Crystal & Space group & observed & Theory & Remark & Mean atomic volume [Å^3/atom] \\
\hline
bromoform (CHBr$_3$) & P6$_3$, No. 173 & - & PET-OMat-S+D3(BJ) (machine-learned potential) & - & 24.1 \\
Sc$_4$Si$_2$N & I4/mmm, No. 139 & - & r2SCAN meta-GGA & - & 18.1 \\
AgSrAs & P$\bar{6}$m2, No. 187 & AgSrAs (P63/mmc): volume 24.55 Å³/atom (diffraction) & revTPSS & - & 25.0 \\
GaCr & P2$_1$3, No. 198 & GaCr (R-3m): volume 13.78 Å³/atom (diffraction) & DFT (PBEsol) & not the ground state; doubtful & 13.1 \\